Sc4InN5 (I4/m)
functional: GGA-PBE
C13: 116.3 GPa
C33: 340.6 GPa
C44: 149.7 GPa
Poisson's ratio (Voigt–Reuss–Hill average): 0.218
polycrystalline longitudinal sound velocity: 8.450 km/s
transverse wave speed cT in a polycrystalline solid: 5.072 km/s

cubic Laves phase NaPt₂, V_Pt⁰, 24 atoms/cell
functional: GGA-PBE
remark: doubtful
near-Fermi-level density of states (DOS, window half-width ≈ 0.4 eV): 0.466 states/eV per atom

CoFe (Cmmm), (010) surface, 8.0 Å film
functional: RPBE
calculated bandgap: 0.00 eV
experimental value: bulk CoFe (phase not stated): band gap = 0 eV (metallic, no gap)

(100) Nb₂CN surface (Imm2), film 7.5 angstroms in thickness
functional: GGA-PBE
mean distance to the closest neighbouring atom: 2.140 Å
z_max − z_min of the slab's atomic positions: 5.798 Å
minimum nearest-neighbour distance: 2.019 Å

intermetallic NiCu₂ (Immm)
functional: DFT-LDA
Fermi velocity averaged over the Fermi surface: 4.898 10⁵ m/s

Ca2PbO4 (Pbam)
functional: r²SCAN
cell parameter a: 5.853 Å
lattice parameter b: 9.790 Å
c lattice constant: 3.398 Å
crystal density: 5.993 g/cm³
mean distance to the closest neighbouring atom: 2.227 Å
minimum nearest-neighbour distance: 2.129 Å
experimental value: a = 5.832, b = 9.766, c = 3.375 Å (diffraction, on the paper's own axes)

Cd2SeSO8 (Amm2)
functional: GGA-PBE
atomic volume: 14.5 Å³/atom

Mn₂AlSb (manganese aluminum antimonide) (P2₁), (100) facet, film 4.9 angstroms in thickness
functional: GGA-PBE
mean distance to the closest neighbouring atom: 2.605 Å
z_max − z_min of the slab's atomic positions: 3.907 Å
minimum nearest-neighbour distance: 2.570 Å

AlPO4 (I-4), under -1% of biaxial strain in the (001) plane
functional: HSE06@PBE
calculated largest spacing between adjacent energy levels near the Fermi level: 7.633 eV
calculated highest occupied to lowest unoccupied eigenvalue gap: 7.633 eV
experimental value: unstrained AlPO4 (phase not stated): optical gap = 8.1 eV

MgZnO2 (R-3m), (11-20) surface, 5.9 Å film
functional: HSE06@PBE
ionization energy: 6.21 eV

Hf₈C₅ (hafnium carbide) (R3̄m), V_Hf⁰ (4-fold site), 26 atoms/cell
functional: GGA-PBEsol
average displacement of first-nearest-neighbor atoms away from the defect site: 0.093 Å
maximum host-atom displacement Δr_max: 0.117 Å

Zr₃TiC₄ (zirconium titanium carbide) (Pm3̄m)
functional: r²SCAN
cell parameter a: 4.634 Å